Calculated properties

At the PBEsol level, Y3InO [Pm-3m, cubic] shows a cell volume per atom of 21 Å³/atom.
According to rev-vdW-DF2, BN [Fmm2] (at 1 GPa) has a cell volume per atom of 9 Å³/atom. Measurements on BN (F-43m) at ambient pressure find a volume of 5.91 Å³/atom (diffraction).
According to HSE06, CoPt2NiSi2 [R3m, rhombohedral] (+0.75% equibiaxial strain in (0001)) has a cell volume per atom of 13 Å³/atom.
At the LAK level, Hg4SeSPo2 [I-4] shows a cell volume per atom of 35 Å³/atom.
At the PBEsol level, SrAu2O4 [I4_1/a, tetragonal] shows a cell volume per atom of 14 Å³/atom. When SrAu2O4 (I41/a) is measured, the volume is 13.88 Å³/atom (diffraction).
According to PBEsol, Cd2Zn3S2Se3 [Imm2] has a cell volume per atom of 23 Å³/atom.
At the r2SCAN+rVV10 level, C6Br4O6Ru2 [C2/m, monoclinic] (under 2 GPa pressure) shows a cell volume per atom of 17 Å³/atom.
According to PBEsol, Sc2GeC [P6_3/mmc, hexagonal] has a cell volume per atom of 16 Å³/atom.
According to SevenNet-0 (machine-learned potential), PbMgSSe [C2/m, monoclinic] has a cell volume per atom of 24 Å³/atom.
According to LDA, Zn4SSeTe2 [Cm, monoclinic] (uniaxial strain ε = +1.5% along [010]) has a cell volume per atom of 24 Å³/atom.
According to PBEsol, BiSbIn2O6 [Pmn2_1, orthorhombic] (uniaxial strain ε = +2% along [001]) has a cell volume per atom of 14 Å³/atom.
At the HSE06 level, BeHg3S4 [I-42m, tetragonal] (-0.5% equibiaxial strain in (001)) shows a cell volume per atom of 22 Å³/atom.
At the MS0 level, Pd3AuSn2 [P-3m1, trigonal] shows a cell volume per atom of 17 Å³/atom.
According to HSE06, nickel orthosilicate spinel (-0.8% equibiaxial strain in (110)) has a cell volume per atom of 9 Å³/atom. When unstrained Ni2SiO4 (Fd-3m) is measured, the volume is 9.30 Å³/atom (296 K, diffraction).
At the PET-OMat-S (machine-learned potential) level, BeCd3Se4 [R3m, rhombohedral] shows a cell volume per atom of 27 Å³/atom.
At the HSE06+D3 level, HgPtCl6 [C2/m, monoclinic] (uniaxial strain ε = +1.5% along [001]) shows a cell volume per atom of 26 Å³/atom.
At the r2SCAN level, Sc2Co2MnFeGe4 [C222, orthorhombic] (remark: not the ground state) shows a cell volume per atom of 15 Å³/atom.
At the BEEF-vdW level, Ti4GaSi [I422] shows a cell volume per atom of 16 Å³/atom.
At the PBEsol level, CdHg3ZnS5 [Imm2, orthorhombic] (under 2 GPa pressure) shows a cell volume per atom of 23 Å³/atom.
According to MS0, orthorhombic palladium monosilicide (uniaxial strain ε = -1.2% along [001]) has a cell volume per atom of 15 Å³/atom. Experiment gives unstrained PdSi (Pnma) a volume of 14.51 Å³/atom (diffraction).
At the r2SCAN+rVV10 level, Sn3CdO4 [Amm2, orthorhombic] shows a cell volume per atom of 17 Å³/atom.
According to r2SCAN, BaSrAuP [F-43m] has a cell volume per atom of 29 Å³/atom.
At the modified Tersoff (force field) level, BC8 silicon (uniaxial strain ε = +3% along [001]) shows a cell volume per atom of 18 Å³/atom. In experiments on unstrained Si (Ia-3), the volume is 18.26 Å³/atom (diffraction).
According to SevenNet-l3i5 (machine-learned potential), Pb2Ti3O8 [C2/m, monoclinic] (+1% equibiaxial strain in (010)) has a cell volume per atom of 14 Å³/atom.
According to LDA, Ni2In [Fd-3m] has a cell volume per atom of 13 Å³/atom. Experimentally, Ni2In (P63/mmc) has a volume of 12.97 Å³/atom (diffraction).
According to PET-MAD-S 1.6 (machine-learned potential), Al2SiS [I-42d, tetragonal] has a cell volume per atom of 22 Å³/atom.
At the PBEsol level, HfZrRh4 [F-43m] shows a cell volume per atom of 16 Å³/atom.
According to r2SCAN, Zr2As [I4/mmm, tetragonal] (under 8 GPa pressure) has a cell volume per atom of 19 Å³/atom.
At the PBEsol level, AlBN2 [P3m1, trigonal] (under 6 GPa pressure) shows a cell volume per atom of 8 Å³/atom.
At the r2SCAN50 level, Cu2CdSnSe2S2 [Fmm2, orthorhombic] shows a cell volume per atom of 23 Å³/atom.
At the PET-OMAD-S (machine-learned potential) level, Sc3YAl2N6 [P-3m1, trigonal] shows a cell volume per atom of 11 Å³/atom.
At the PBEsol level, ScZn3AlO6 [R3m, rhombohedral] shows a cell volume per atom of 11 Å³/atom.